Simulation summary

Crystal & Space group & System & Method & Remark & Result & expt. \\
\hline
ordered Hg₀.₂Cd₀.₈Se₀.₄Te₀.₆ & R3m, rhombohedral & - & DFT-r2SCAN & - & lowest optical phonon frequency at Γ (imaginary shown as negative) 18.03 cm-1 & - \\
Ca3Ga2Sb4 & C2/c & - & DFT-r2SCAN & - & E_f -0.78 eV atom⁻¹ & - \\
TaRh5 & P-62m & - & N12 & - & E_f -0.35 eV atom⁻¹ & - \\
PbSeS & Ima2, orthorhombic & - & DFT-PBEsol & doubtful: the cell and its end members may not have kept one structure & energy relative to the composition-weighted average of PbSe₂ and PbS₂ in their I4/mcm forms 13.93 meV per atom & - \\
YPb₂SbO₆ & C2/m, monoclinic & shear strain of +4.5% between the [001] and [010] directions & MACE-MPA-0 (machine-learned potential) & without LO-TO splitting & highest phonon wavenumber at q = 0 (without LO–TO splitting) 684 cm-1 & - \\
GdNi₄Sn & Cmmm, orthorhombic & - & DFT-r2SCAN & without LO-TO splitting & highest phonon wavenumber at q = 0 (without LO–TO splitting) 304 cm-1 & - \\
CaSb & P6₃/mmc, hexagonal & - & TM & - & cell volume per atom 31.7 Å³/atom & - \\
Sn2GeSi9 & P3m1 & - & WC & doubtful: it includes the strain energy of another functional's geometry & E_f 0.11 eV atom⁻¹ & - \\
InAl₂BP₄ & Amm2, orthorhombic & - & LAK & doubtful: it includes the strain energy of another functional's geometry & E_f -0.33 eV atom⁻¹ & - \\
VGaF₆ & R3̄, rhombohedral & - & SCAN+rVV10 & doubtful: it includes the strain energy of another functional's geometry & E_f -3.11 eV atom⁻¹ & - \\
Ga₃NAs₂ & P3m1, trigonal & - & WC & - & density of states N(E) averaged over approximately EF ± 0.2 eV 0.098 states/eV per atom & - \\
AlScN2 & C2/m & - & DFT-HSE06 & - & E_f -1.58 eV atom⁻¹ & - \\
AlB2-type CaSi₂ & - & under 10 GPa & HISS & without LO-TO splitting & highest phonon wavenumber at q = 0 (without LO–TO splitting) 523 cm-1 & CaSi2 (layered Zintl phase, R-3m) at ambient pressure: highest zone-centre phonon 415 cm⁻¹ (powder, Raman spectroscopy) \\
ZnIn3AsTe4 & P1 & - & PBEsol+D3 & - & calculated minimum direct band gap 0.663 eV & - \\
Al₅BN₆ & P31m, trigonal & - & PET-OMat-S+D3(BJ) (machine-learned potential) & - & Tr(κL)/3 at room temperature 119.1 W m-1 K-1; in-plane (⊥ c) lattice thermal conductivity at room temperature 115.1 W m-1 K-1; lattice thermal conductivity parallel to c (300 K) 127.2 W m-1 K-1; κl,avg (300 K, no isotope scattering) 119.7 W m-1 K-1 & - \\
Hf₄V₃MoGa₄ & I4̄2m, tetragonal & - & PET-OMat-S (machine-learned potential) & - & bulk modulus B 142 GPa & - \\